Simulation summary

As measured, unstrained TiAl2 (Cmmm) has a volume of 16.09 Å³/atom (diffraction). Within HSE03, TiAl₂ (Cmmm) (-1% biaxial strain in the (100) plane) is found to have a volume of 15.5 Å³ per atom.